Calculated properties

Crystal & Space group & System & Method & Remark & Result & experiment \\
\hline
Ag2SiS3 & Imm2 & - & r2SCAN+rVV10 & - & rigidity modulus 12 GPa; elastic modulus 33 GPa & - \\
chromium diboride (CrB₂) & R-3m, no. 166 & (01-15)-oriented surface & r2SCAN & - & vacuum work function 4.8 eV & CrB2 (P6/mmm): work function = 3.18 eV \\
delafossite CuGaO2 & R-3m & - & HSE06 & - & computed lowest direct bandgap 3.82 eV & CuGaO2 (Pna21): band gap = 1.47 eV (powder, diffuse reflectance absorption edge) \\
Cu3Pa7O19 & C2 & - & r2SCAN+U & - & ρ_calc 7.96 g/cm³; signed distance to the hull of all other phases (positive above) 39 meV atom⁻¹ & - \\
aluminum trifluoride (AlF₃) & P6₃22, no. 182 & - & r2SCAN & without LO-TO splitting & top zone-centre optical mode 643 cm-1 & - \\
Y₈CuP₅S₃(10-12) surface & P6₃/mmc, no. 194 & - & r2SCAN & - & surface formation energy 1.6 J/m2 & - \\
LiGe₂Br₅ & C2/m, no. 12 & - & DD-RSH-CAM with spin-orbit coupling & - & computed band gap 3.2 eV & - \\
Ge₁₁S₁₄ & Amm2, no. 38 & - & r2SCAN+D4 with independent particles and HSE06's gap, at long wavelengths & - & long-wavelength birefringence in the independent-particle approximation 0.239; n(0) (IPA) 2.54 & - \\